First-principles data

At the PET-OMAD-S (machine-learned potential) level, MoPt2-type VPt2 shows a V/N of 14 Å3/atom. Measurements on it find a volume of 14.39 Å³/atom (diffraction). At the DFT (PBEsol) level, cubic Mg2Sn shows a V/N of 26 Å3/atom. Measurements on it find a volume of 25.73 Å³/atom (diffraction). According to PET-OMAD-S (machine-learned potential), AuCu2 in Fd-3m has a V/N of 13 Å3/atom. According to DFT (r2SCAN), Pd in Fm-3m has a V/N of 15 Å3/atom. In experiments on it, the volume is 14.71 Å³/atom (diffraction). At the DFT (PBEsol) level, C54 TiSi2 in Fddd (+0.75% [010] uniaxial strain) shows a V/N of 14 Å3/atom. Measurements on unstrained TiSi2 (Fddd) find a volume of 14.14 Å³/atom (diffraction). According to DFT (PBEsol), zinc-blende ZnS in F-43m (ε_biax = -1.5% in the (001) plane) has a V/N of 19 Å3/atom. Experimentally, unstrained ZnS (F-43m) has a volume of 20.51 Å³/atom (diffraction). According to SevenNet-0 (machine-learned potential), zinc-blende GaN has a V/N of 12 Å3/atom. In experiments on GaN (P63mc), the volume is 11.52 Å³/atom (diffraction). According to PET-OMAD-S (machine-learned potential), Mg4Se3S in Pm-3m has a V/N of 20 Å3/atom.